Calculations on ordered W0.5Mo0.5O3 [P4/mmm] with PET-OMAD-S (machine-learned potential) (remark: without LO-TO splitting) yield a highest phonon wavenumber at q = 0 (without LO–TO splitting) of 934 cm^-1.

With PBE, we obtain for HfSiO4 [I41/amd] (+1.12% shear strain between [100] and [001]) (remark: without LO-TO splitting) a highest phonon wavenumber at q = 0 (without LO–TO splitting) of 979 cm^-1. In experiments on unstrained HfSiO4 (I41/amd), the highest zone-centre phonon is 1022 cm⁻¹ (powder, Raman spectroscopy).

Calculations on the gallium vanadium carbide GaVC2 [P63mc] with SevenNet-l3i5 (machine-learned potential) (remark: without LO-TO splitting) yield a highest phonon wavenumber at q = 0 (without LO–TO splitting) of 812 cm^-1.

Calculations on hexagonal gallium(III) phosphide ((10-10) biaxial strain, ε = -1%) with PBEsol (remark: without LO-TO splitting) yield a highest phonon wavenumber at q = 0 (without LO–TO splitting) of 376 cm^-1. Experimentally, unstrained GaP (zinc blende, F-43m) has a highest zone-centre phonon of 367 cm⁻¹ (Raman spectroscopy).

Calculations on SiSe2 [P3121] with LDA (remark: without LO-TO splitting) yield a highest phonon wavenumber at q = 0 (without LO–TO splitting) of 435 cm^-1. Measurements on SiSe2 (bulk chain structure of edge-sharing tetrahedra, Ibam) find a highest zone-centre phonon of 515 cm⁻¹ (Raman).

With PET-OMat-S (machine-learned potential), we obtain for In6GaPAs6 [R3m] (remark: without LO-TO splitting) a highest phonon wavenumber at q = 0 (without LO–TO splitting) of 299 cm^-1.

Calculations on Hg4TeSe2S [P-42m] with PET-OMat-S+D3(BJ) (machine-learned potential) (remark: without LO-TO splitting) yield a highest phonon wavenumber at q = 0 (without LO–TO splitting) of 224 cm^-1.

With PBEsol, we obtain for InSb [P4/mmm] (at 0.5 GPa) (remark: without LO-TO splitting) a highest phonon wavenumber at q = 0 (without LO–TO splitting) of 148 cm^-1. Measurements on InSb (zinc blende, F-43m) at ambient pressure find a highest zone-centre phonon of 180 cm⁻¹ (Raman spectroscopy).

Calculations on β-silicon nitride ((0001) biaxial strain, ε = -2.4%) with r2SCAN (remark: without LO-TO splitting) yield a highest phonon wavenumber at q = 0 (without LO–TO splitting) of 1108 cm^-1. Experimentally, unstrained Si3N4 (P63/m) has a highest zone-centre phonon of 1047 cm⁻¹ (Raman).

Calculations on Heusler LiPd2Ge [Fm-3m] with r2SCAN (remark: without LO-TO splitting) yield a highest phonon wavenumber at q = 0 (without LO–TO splitting) of 394 cm^-1.

With PBE, we obtain for an ultrathin sheet of carbon (uniaxial strain εyy = +4.8%, y in-plane and ⊥ shortest lattice vector) (remark: without LO-TO splitting) a highest phonon wavenumber at q = 0 (without LO–TO splitting) of 1503 cm^-1.

With r2SCAN, we obtain for InBNSb [P3m1] (remark: without LO-TO splitting) a highest phonon wavenumber at q = 0 (without LO–TO splitting) of 842 cm^-1.